Simulation summary

Calculations on LaSbS$_{3}$ (P2$_{1}$/c) with r²SCANh yield a calculated band gap of 2.26 eV. Calculations on Rb$_{5}$PdO$_{2}$Te (P4/mmm) with HSE06 yield a calculated band gap of 1.74 eV. With r²SCAN+U, we obtain for GaV$_{3}$O$_{6}$F$_{2}$ (Pmm2) a calculated band gap of 0.64 eV. Calculations on Sc$_{2}$SCl$_{2}$ (P-3m1) with r²SCAN yield a calculated band gap of 0.00 eV. Calculations on GaCrVO$_{4}$Cl (C2/m) with r²SCAN+U yield a calculated band gap of 1.40 eV. With HSE06, we obtain for In$_{4}$Se$_{5}$ (C2) a calculated band gap of 1.04 eV. Calculations on Sc$_{2}$TeO$_{6}$ (P4$_{2}$/mnm) with DD-r²SCANH with spin-orbit coupling yield a calculated band gap of 5.42 eV. Calculations on (NH$_{4}$)$_{2}$K$_{10}$LiZn$_{6}$RhF$_{28}$ (P1) with HSE06 yield a calculated band gap of 4.52 eV. With HSE06, we obtain for Al$_{4}$GeO$_{8}$ (P2$_{1}$) a calculated band gap of 5.05 eV. Calculations on LiGaSi$_{7}$P$_{2}$ (P3m1) with HSE06 yield a calculated band gap of 0.12 eV. Calculations on YScTe2S2 (P1) with r²SCAN yield a calculated band gap of 0.26 eV. With r²SCANh, we obtain for CdGe2As2Cl2 (P-3m1) a calculated band gap of 1.77 eV. Calculations on GaAlO$_{3}$ (R-3) with HSE06 yield a calculated band gap of 6.08 eV. Experimentally, GaAlO3 (alloy, R-3c) has a band gap of 6.45 eV (film, XPS energy-loss onset). Calculations on ordered Mg$_{0.5}$Cd$_{0.5}$SiP$_{2}$ (Pc) with HSEsol yield a calculated band gap of 2.41 eV. With HSE06, we obtain for NaGdTi2O6 (No. 36) a calculated band gap of 4.14 eV. With HSE06, we obtain for (SF$_{3}$)(BF$_{4}$) (P23) a calculated band gap of 7.71 eV. Calculations on Ba$_{5}$BiC$_{6}$H$_{6}$TeIF$_{10}$ (P3) with rev-vdW-DF2 yield a calculated band gap of 0.70 eV. Calculations on YTc$_{3}$Si (P4/nmm) with r²SCAN+rVV10 yield a calculated band gap of 0.00 eV. Calculations on Cs2CdSnSe4 (C2/c) with r²SCAN+rVV10 yield a calculated band gap of 1.42 eV. With r²SCAN+rVV10, we obtain for SnGe (F-43m) a calculated band gap of 0.00 eV. Calculations on GaAlSe$_{3}$ (R3m) with DD-r²SCANH with spin-orbit coupling yield a calculated band gap of 2.55 eV. With r²SCAN, we obtain for ErBO$_{3}$ (R-3c) (remark: 4f levels left out) a calculated band gap of 5.96 eV. Calculations on Tb4FeCr3O12 (P-1) with HSE06 (remark: 4f levels left out) yield a calculated band gap of 3.15 eV. With HSE06, we obtain for Sn$_{2}$IrO$_{6}$ (P4$_{2}$/mnm) a calculated band gap of 1.67 eV. With r²SCAN, we obtain for CaB$_{2}$O$_{4}$ (Pbcn) a calculated band gap of 5.97 eV. Calculations on Bi(IO$_{3}$)(SO$_{4}$) (P2$_{1}$/c) with DD-r²SCANH with spin-orbit coupling yield a calculated band gap of 5.11 eV. Calculations on Cs$_{3}$SrSiS$_{4}$I (P2$_{1}$/c) with HSE06 yield a calculated band gap of 4.12 eV. With HSE06, we obtain for AgReO$_{4}$ (I4$_{1}$/a) a calculated band gap of 3.42 eV. Calculations on CsYZnSe$_{3}$ (Cmcm) with r²SCAN+rVV10 yield a calculated band gap of 2.57 eV. Experiment gives it a band gap of 2.29 eV (orthorhombic, single crystal, (001) face). Calculations on Ge$_{4}$SiO$_{4}$Se$_{6}$ (I-4) with HSE06 yield a calculated band gap of 3.33 eV. Calculations on zinc-blende GeSi (F-43m) with r²SCAN yield a calculated band gap of 0.78 eV. In the lab, Si0.5Ge0.5 (alloy, amorphous) shows an optical gap of 1.45 eV (film, hydrogenated a-Si,Ge:H, about 50 at.% Ge, glow discharge, Tauc plot). With HSE06, we obtain for wurtzite CdSe (P6$_{3}$mc) a calculated band gap of 1.58 eV. Experiment gives CdSe (P63mc) a band gap of 1.8 eV (hexagonal).